Computed values

Q: What does HSE06@PBE give for Cd3ZnS4 in Pm, No. 6 (+0.5% biaxial strain in the (001) plane)?
A: The calculated minimum vertical band gap is 2.190 eV.

Task: estimate the GGA-PBE result for zinc-blende SiC.
Answer: total energy per atom referenced to the wurtzite (B4) structure -2.90 meV atom⁻¹

Task: estimate the GGA-PBEsol result for SiSe2 in P3121 (remark: without LO-TO splitting).
Answer: top zone-centre optical mode 428 1/cm
When SiSe2 (bulk chain structure of edge-sharing tetrahedra, Ibam) is measured, the highest zone-centre phonon is 515 cm⁻¹ (Raman).

Task: estimate the GGA-PBEsol result for PtNi5Ge2Si4 in Pm, No. 6 (+3% biaxial strain in the (010) plane).
Answer: d_max from Si to its first coordination shell 2.791 Å and ε_zz (z normal to the (010) plane) -4.572 %

Task: estimate the PET-MAD-S 1.6 (machine-learned potential) result for Ba2Li2CS in P-6m2, No. 187.
Answer: elastic constant C44 24.59 GPa, Poisson's ratio ν_H in the Hill approximation 0.265, v_L (polycrystal) 4.052 km s⁻¹, shear sound speed (polycrystalline) 2.293 km s⁻¹ and Debye characteristic temperature from elastic data 271.6 K

Q: What does r²SCAN give for SbSe3 in P4/mmm (+1.8% shear strain between [001] and [100]) (remark: doubtful)?
A: The mean Fermi speed is 10.80 10⁵ m/s.

Q: What does GGA-PBE give for rock-salt TiC in Fm-3m, No. 225 (on the lattice of TiN)?
A: The bulk modulus K is 317 GPa.
Experiment gives unstrained TiC (Fm-3m) a bulk modulus of 240 GPa.

Q: What does r²SCAN give for Sn2GeTe3 in P-3m1, No. 164 (-2% biaxial strain in the (11-20) plane)?
A: The mean in-plane normal stress in the tension-positive convention is -1.755 GPa.

Q: What does GGA-PBEsol give for LaIrIn5 in P4/mmm, No. 123 (+1.6% biaxial strain in the (001) plane)?
A: The atomic volume is 24 Å3/atom.

Q: What does r²SCAN give for a 2D sheet of W2Te3S (remark: doubtful)?
A: The electron affinity χ is 3.8 eV.

Task: estimate the MACE-MPA-0+D3(BJ) (machine-learned potential) result for LiBGeO4 in I-4, No. 82 (+3% shear strain between [110] and [001]).
Answer: E_strain 2.050 meV atom⁻¹ and shear component of the stress tensor 2.158 GPa

Task: estimate the GGA-PBE result for LaB6 in Pm-3m, No. 221.
Answer: atomic volume 10 Å3/atom
Experiment gives LaB6 (Pm-3m) a volume of 10.26 Å³/atom (diffraction).

Q: What does GGA-PBE give for VFeNi6 in Fm-3m, No. 225?
A: The net magnetic moment μ is 0.6 μB per atom.

Task: estimate the GGA-PBEsol result for PbCd4SeTe4 in R3m, No. 160.
Answer: cell parameter a 4.544 Å, unit-cell parameter c 58.75 Å, density 5.909 g cm⁻³ and average nearest-neighbor distance ⟨d_NN⟩ 2.788 Å

Q: What does PET-OMat-S (machine-learned potential) give for Hf3ZrN2 in Amm2?
A: The atomic volume is 16 Å3/atom.

Task: estimate the r²SCAN result for Ti2Ru3RhAl2 in P4/mmm, No. 123 (-1% biaxial strain in the (001) plane).
Answer: ε_zz (z normal to the (001) plane) 0.680 %

Task: estimate the GGA-PBE result for YSc2In3N6 in Cm (+2.4% biaxial strain in the (001) plane).
Answer: cell parameter a 17.43 Å, lattice constant b 3.408 Å, unit-cell parameter c 5.696 Å, density 6.386 g cm⁻³, average nearest-neighbor distance ⟨d_NN⟩ 2.273 Å and minimum first-shell distance around In 2.257 Å

Q: What does GGA-PBEsol give for a 2D sheet of HfZrN2Br2 (+3% uniaxial strain in its plane, at right angles to a shortest lattice vector)?
A: The electron effective mass m* is 0.63 m_0.

Task: estimate the GGA-PBEsol result for CoPtNi2 in Cmmm, No. 65.
Answer: net magnetic moment μ 0.8 μB per atom

Q: What does SCAN give for Al4PSb3 in Pmm2?
A: The calculated minimum vertical band gap is 0.909 eV.

Q: What does PET-MAD-S 1.6 (machine-learned potential) give for Al3NP2 in P3m1 (on the lattice of Ga3NP2)?
A: The bulk modulus K is 93 GPa.

Task: estimate the HSE06@PBE result for alpha-quartz SiO2 (-1% biaxial strain in the (0001) plane).
Answer: calculated minimum vertical band gap 8.012 eV
In the lab, unstrained SiO2 (P42/mnm) shows an optical gap of 8.75 eV (single crystal, 290 K, optical absorption threshold).

Q: What does PET-OMAD-S (machine-learned potential) give for Ga2Al2N3As in Pm, No. 6?
A: The atomic volume is 13 Å3/atom.

Task: estimate the SevenNet-0 (machine-learned potential) result for WMo2CrN4 in P-3m1.
Answer: elastic constant C44 56.98 GPa, Poisson's ratio ν_H in the Hill approximation 0.377, v_L (polycrystal) 6.468 km s⁻¹, shear sound speed (polycrystalline) 2.876 km s⁻¹ and Debye characteristic temperature from elastic data 450.2 K